Calculated properties

[PET-MAD-S 1.6 (machine-learned potential)] YPtZnAl2 in I4mm: shear modulus (VRH average) = 28.68 GPa, Young's modulus (Voigt–Reuss–Hill average) = 78.30 GPa, c11 = 112.4 GPa, c12 = 80.88 GPa, c13 = 91.28 GPa, c33 = 126.0 GPa
[DFT-PBEsol] Cd3HgSe2Te2 in P3m1: shear modulus (VRH average) = 13.93 GPa, Young's modulus (Voigt–Reuss–Hill average) = 37.95 GPa, c11 = 65.89 GPa, c12 = 38.83 GPa, c13 = 31.99 GPa, c33 = 75.17 GPa
[PET-OMat-S (machine-learned potential)] Au2ZnGeTe4 in I-4: shear modulus (VRH average) = 17.59 GPa, Young's modulus (Voigt–Reuss–Hill average) = 46.63 GPa, c11 = 60.44 GPa, c12 = 37.68 GPa, c13 = 36.99 GPa, c33 = 56.42 GPa
[LDA+U] Lu2VAsO8 in I-4m2: shear modulus (VRH average) = 63.75 GPa, Young's modulus (Voigt–Reuss–Hill average) = 169.0 GPa, c11 = 292.6 GPa, c12 = 57.21 GPa, c13 = 104.8 GPa, c33 = 356.8 GPa
[PET-MAD-S 1.6 (machine-learned potential)] Sc4BS3 in Cmmm: shear modulus (VRH average) = 68.45 GPa, Young's modulus (Voigt–Reuss–Hill average) = 165.2 GPa, Hill-averaged Poisson ratio = 0.207, polycrystalline P-wave velocity = 7.339 km/s, isotropic aggregate VS = 4.461 km/s, Debye characteristic temperature from elastic data = 567.3 K
[PET-OMAD-S (machine-learned potential)] cubic perovskite KZnF3: shear modulus (VRH average) = 36.27 GPa, Young's modulus (Voigt–Reuss–Hill average) = 94.01 GPa, c11 = 134.1 GPa, c12 = 48.13 GPa, c44 = 32.36 GPa, Hill-averaged Poisson ratio = 0.296 [experimental value: shear modulus = 39.2 GPa (cubic perovskite, 295 K, Hill average of measured single-crystal elastic constants, ultrasonic pulse), C11 = 134.5 GPa, C12 = 52.7 GPa, C44 = 38.1 GPa, Poisson's ratio = 0.289 (perovskite, 295 K, Hill average of measured single-crystal constants, ultrasonic pulse)]
[SevenNet-0 (machine-learned potential)] Sr2CaRuS6 in I4/m: shear modulus (VRH average) = 15.77 GPa, Young's modulus (Voigt–Reuss–Hill average) = 43.55 GPa, c11 = 88.18 GPa, c12 = 71.59 GPa, c13 = 34.50 GPa, c33 = 95.16 GPa
[SevenNet-l3i5 (machine-learned potential)] Mg5S4Se in R3m: shear modulus (VRH average) = 18.53 GPa, Young's modulus (Voigt–Reuss–Hill average) = 49.88 GPa, c11 = 83.87 GPa, c12 = 41.75 GPa, c13 = 36.08 GPa, c33 = 90.87 GPa
[SevenNet-l3i5+D3(BJ) (machine-learned potential)] HfZrSnS6 in Cm: shear modulus (VRH average) = 24.38 GPa, Young's modulus (Voigt–Reuss–Hill average) = 61.24 GPa, maximum zone-centre phonon frequency ω_max of the modelled cell = 330.1 cm^-1, formation energy referenced to the C2/m phases of Hf2SnS6 and Zr2SnS6 = 0.381 meV/atom, Hill-averaged Poisson ratio = 0.256
[MACE-MPA-0 (machine-learned potential)] BaCaAg4Si4 in Cmmm: shear modulus (VRH average) = 32.08 GPa, Young's modulus (Voigt–Reuss–Hill average) = 83.37 GPa, Hill-averaged Poisson ratio = 0.299, polycrystalline P-wave velocity = 4.440 km/s, isotropic aggregate VS = 2.376 km/s, Debye characteristic temperature from elastic data = 286.0 K
[DFT-PBEsol] Sb2Se3 in P21/m: shear modulus (VRH average) = 9.66 GPa, Young's modulus (Voigt–Reuss–Hill average) = 25.80 GPa, Hill-averaged Poisson ratio = 0.335, polycrystalline P-wave velocity = 2.635 km/s, isotropic aggregate VS = 1.312 km/s, Debye characteristic temperature from elastic data = 143.6 K [experimental value: Sb2Se3 (phase not stated): Debye temperature = 240 K (80 K)]
[MACE-MPA-0 (machine-learned potential)] CuAl6Si2 in P-62m: shear modulus (VRH average) = 23.42 GPa, Young's modulus (Voigt–Reuss–Hill average) = 64.54 GPa, c11 = 124.7 GPa, c12 = 79.15 GPa, c13 = 65.55 GPa, c33 = 124.6 GPa
[PET-MAD-S 1.6 (machine-learned potential)] NbMoW10 in P-1: shear modulus (VRH average) = 115.8 GPa, Young's modulus (Voigt–Reuss–Hill average) = 295.5 GPa, Hill-averaged Poisson ratio = 0.276, polycrystalline P-wave velocity = 4.630 km/s, isotropic aggregate VS = 2.577 km/s, Debye characteristic temperature from elastic data = 338.5 K
[MACE-MPA-0+D3(BJ) (machine-learned potential)] AlSbSe3 in C2/m: shear modulus (VRH average) = 10.37 GPa, Young's modulus (Voigt–Reuss–Hill average) = 27.38 GPa, Hill-averaged Poisson ratio = 0.321
[MACE-MPA-0+D3(BJ) (machine-learned potential)] KNaTa2O6 in Fm-3m: shear modulus (VRH average) = 110.7 GPa, Young's modulus (Voigt–Reuss–Hill average) = 277.2 GPa, c11 = 409.0 GPa, c12 = 75.64 GPa, c44 = 83.63 GPa, Hill-averaged Poisson ratio = 0.253
[DFT (r2SCAN)] roquesite (CuInS2): shear modulus (VRH average) = 27.24 GPa, Young's modulus (Voigt–Reuss–Hill average) = 72.80 GPa, c11 = 95.12 GPa, c12 = 63.39 GPa, c13 = 63.51 GPa, c33 = 95.38 GPa